[r2SCAN] TiFeO3 (titanium iron oxide) [R3c]: net magnetization = 0.00 μ_B/atom
[PBEsol+U] GdIr3Pt2 [Cmmm]: net magnetization = 1.16 μ_B/atom
[LDA (VWN)] Fe2Co [Cmmm]: net magnetization = 2.25 μ_B/atom
[PBEsol] CaMnSn intermetallic [P4/nmm], at the lattice parameters of CaRhSn: net magnetization = 1.17 μ_B/atom
[HSE06] YCo4Ga intermetallic [F-43m], [001] axis strained uniaxially by -3%: net magnetization = 1.19 μ_B/atom [observed: unstrained YCo4Ga (alloy, P6/mmm): saturation moment per atom 0.7167 μB (4 K, magnetisation to 9 T)]
[MS0] L12 CrPd3: net magnetization = 0.00 μ_B/atom
[PBEsol] Fr2MoAgI6 [Fm-3m]: net magnetization = 0.30 μ_B/atom
[r²SCAN+rVV10] iron orthotantalate [I-4m2], (001) in-plane biaxial strain of -3.6%: net magnetization = 0.00 μ_B/atom